Within r2SCAN meta-GGA, Pt7AlSi2 in I4/mmm (remark: metallic, and in good metals electrons carry most of the heat) is found to have a K/μ of 3.00, a vl of 4.63 km/s, a shear sound velocity of 2.22 km/s, an average sound velocity of 2.50 km/s, a θ_Debye of 301 K and a κL,min of 0.82 W/m-K.
Within r2SCAN meta-GGA, ErNiGa2 in Cmcm (remark: metallic, and in good metals electrons carry most of the heat) is found to have a K/μ of 1.79, a vl of 4.53 km/s, a shear sound velocity of 2.56 km/s, an average sound velocity of 2.85 km/s, a θ_Debye of 332 K and a κL,min of 0.82 W/m-K.
Mg6Ni2In in Immm was studied in r2SCAN meta-GGA (remark: metallic, and in good metals electrons carry most of the heat), where its K/μ equals 1.96, its vl equals 4.77 km/s, its shear sound velocity equals 2.63 km/s, its average sound velocity equals 2.93 km/s, its θ_Debye equals 327 K and its κL,min equals 0.78 W/m-K.
Te₃Cl₂ in No. 14 was studied in r2SCAN+rVV10, where its K/μ equals 1.61, its vl equals 2.67 km/s, its shear sound velocity equals 1.56 km/s, its average sound velocity equals 1.73 km/s, its θ_Debye equals 164 K and its κL,min equals 0.33 W/m-K.
Within r2SCAN meta-GGA, the calcium ruthenium copper germanide Ca₂Ru₃CuGe₄ in No. 115 (remark: metallic, and in good metals electrons carry most of the heat) is found to have a K/μ of 2.16, a vl of 4.91 km/s, a shear sound velocity of 2.63 km/s, an average sound velocity of 2.94 km/s, a θ_Debye of 334 K and a κL,min of 0.83 W/m-K.
intermetallic Pd₁₂GaBi₃ in No. 123 was studied in r2SCAN meta-GGA (remark: metallic, and in good metals electrons carry most of the heat), where its K/μ equals 3.72, its vl equals 4.03 km/s, its shear sound velocity equals 1.79 km/s, its average sound velocity equals 2.02 km/s, its θ_Debye equals 236 K and its κL,min equals 0.65 W/m-K.
Within r2SCAN meta-GGA, intermetallic Co₂Rh in No. 12 (remark: metallic, and in good metals electrons carry most of the heat) is found to have a K/μ of 2.45, a vl of 5.67 km/s, a shear sound velocity of 2.91 km/s, an average sound velocity of 3.26 km/s, a θ_Debye of 424 K and a κL,min of 1.2 W/m-K.
the scandium oxide Sc₄O in No. 221 was studied in r2SCAN meta-GGA (remark: metallic, and in good metals electrons carry most of the heat), where its K/μ equals 1.66, its vl equals 6.66 km/s, its shear sound velocity equals 3.85 km/s, its average sound velocity equals 4.27 km/s, its θ_Debye equals 476 K and its κL,min equals 1.1 W/m-K.
Within r2SCAN meta-GGA, the europium tin hydride Eu₅Sn₃H in No. 140 (remark: metallic, and in good metals electrons carry most of the heat) is found to have a K/μ of 1.43, a vl of 3.22 km/s, a shear sound velocity of 1.94 km/s, an average sound velocity of 2.14 km/s, a θ_Debye of 206 K and a κL,min of 0.41 W/m-K.
Within r2SCAN meta-GGA, CsNO₃ in No. 59 is found to have a K/μ of 2.01, a vl of 3.00 km/s, a shear sound velocity of 1.64 km/s, an average sound velocity of 1.83 km/s, a θ_Debye of 209 K and a κL,min of 0.52 W/m-K.
Within r2SCAN meta-GGA, La2IrGe in P21/m (remark: metallic, and in good metals electrons carry most of the heat) is found to have a K/μ of 4.70, a vl of 3.24 km/s, a shear sound velocity of 1.32 km/s, an average sound velocity of 1.49 km/s, a θ_Debye of 150 K and a κL,min of 0.37 W/m-K.
Ba3Ga2GeSi in Imm2 was studied in r2SCAN meta-GGA (remark: metallic, and in good metals electrons carry most of the heat), where its K/μ equals 1.53, its vl equals 3.73 km/s, its shear sound velocity equals 2.20 km/s, its average sound velocity equals 2.44 km/s, its θ_Debye equals 232 K and its κL,min equals 0.46 W/m-K.
Within r2SCAN meta-GGA, B2 HfPt in Pm-3m (remark: metallic, and in good metals electrons carry most of the heat) is found to have a K/μ of 5.28, a vl of 3.76 km/s, a shear sound velocity of 1.46 km/s, an average sound velocity of 1.66 km/s, a θ_Debye of 188 K and a κL,min of 0.54 W/m-K.
clinopyroxene CoGeO₃ was studied in r2SCAN+U, where its K/μ equals 2.28, its vl equals 6.32 km/s, its shear sound velocity equals 3.33 km/s, its average sound velocity equals 3.72 km/s, its θ_Debye equals 496 K and its κL,min equals 1.5 W/m-K.
Within r2SCAN meta-GGA, intermetallic MgPdGa₂ in No. 63 (remark: metallic, and in good metals electrons carry most of the heat) is found to have a K/μ of 3.32, a vl of 4.45 km/s, a shear sound velocity of 2.06 km/s, an average sound velocity of 2.32 km/s, a θ_Debye of 270 K and a κL,min of 0.72 W/m-K.
intermetallic La₂Cu₂Ag in No. 127 was studied in r2SCAN meta-GGA (remark: metallic, and in good metals electrons carry most of the heat), where its K/μ equals 4.35, its vl equals 3.28 km/s, its shear sound velocity equals 1.37 km/s, its average sound velocity equals 1.55 km/s, its θ_Debye equals 162 K and its κL,min equals 0.41 W/m-K.
Within r2SCAN meta-GGA, the cerium ruthenium boride CeRu₃B₂ in No. 191 (remark: metallic, and in good metals electrons carry most of the heat) is found to have a K/μ of 2.16, a vl of 6.30 km/s, a shear sound velocity of 3.37 km/s, an average sound velocity of 3.76 km/s, a θ_Debye of 475 K and a κL,min of 1.3 W/m-K. In experiments on it, the Debye temperature is 251.9 K (calorimetric, T^3 term of low-temperature specific heat).
AlBaGeF in No. 129 was studied in r2SCAN meta-GGA, where its K/μ equals 1.73, its vl equals 4.44 km/s, its shear sound velocity equals 2.54 km/s, its average sound velocity equals 2.82 km/s, its θ_Debye equals 299 K and its κL,min equals 0.67 W/m-K.
Within r2SCAN meta-GGA, Y₃O₃Se in No. 148 is found to have a K/μ of 1.82, a vl of 5.96 km/s, a shear sound velocity of 3.36 km/s, an average sound velocity of 3.73 km/s, a θ_Debye of 423 K and a κL,min of 1.0 W/m-K.
In₄As₃P in No. 25 was studied in r2SCAN+rVV10, where its K/μ equals 2.10, its vl equals 4.35 km/s, its shear sound velocity equals 2.35 km/s, its average sound velocity equals 2.62 km/s, its θ_Debye equals 259 K and its κL,min equals 0.55 W/m-K.
Sm₃SbO₃ in No. 12 was studied in r2SCAN meta-GGA, where its K/μ equals 2.29, its vl equals 4.64 km/s, its shear sound velocity equals 2.44 km/s, its average sound velocity equals 2.73 km/s, its θ_Debye equals 299 K and its κL,min equals 0.72 W/m-K.
FeTeO₃F in No. 14 was studied in r2SCAN+U, where its K/μ equals 1.74, its vl equals 4.85 km/s, its shear sound velocity equals 2.77 km/s, its average sound velocity equals 3.08 km/s, its θ_Debye equals 385 K and its κL,min equals 1.0 W/m-K.
the scandium niobium nitride Sc₃NbN₄ in No. 65 was studied in r2SCAN meta-GGA (remark: metallic, and in good metals electrons carry most of the heat), where its K/μ equals 1.34, its vl equals 9.54 km/s, its shear sound velocity equals 5.84 km/s, its average sound velocity equals 6.45 km/s, its θ_Debye equals 861 K and its κL,min equals 2.4 W/m-K.
the molybdenum germanide MoGe₂ in No. 180 was studied in r2SCAN meta-GGA, where its K/μ equals 1.51, its vl equals 6.13 km/s, its shear sound velocity equals 3.63 km/s, its average sound velocity equals 4.02 km/s, its θ_Debye equals 485 K and its κL,min equals 1.2 W/m-K.